## rock-salt cadmium(II) oxide
PBE results
volume per atom: 13.7 Å³/atom
observed: volume 12.95 Å³/atom (diffraction)

## ScTiBiAlO6 (space group R3)
SevenNet-0 (machine-learned potential) results
volume per atom: 11.7 Å³/atom

## Li (space group Im-3m)
BLYP results
volume per atom: 20.1 Å³/atom
observed: volume 21.61 Å³/atom (293 K, diffraction)

## Mg6SiGe2 (space group Immm)
PBE results
volume per atom: 21.8 Å³/atom

## Hg4Te3S (space group P-43m)
Stillinger-Weber (force field) results
volume per atom: 31.3 Å³/atom

## TaNb3P4 (space group C2)
PBE results
volume per atom: 16.0 Å³/atom

## B20 manganese silicide
MACE-MPA-0 (machine-learned potential) results
volume per atom: 11.8 Å³/atom
observed: volume 11.84 Å³/atom (diffraction)

## GaAlS3 (space group R-3)
PET-MAD-S 1.6 (machine-learned potential) results
volume per atom: 17.7 Å³/atom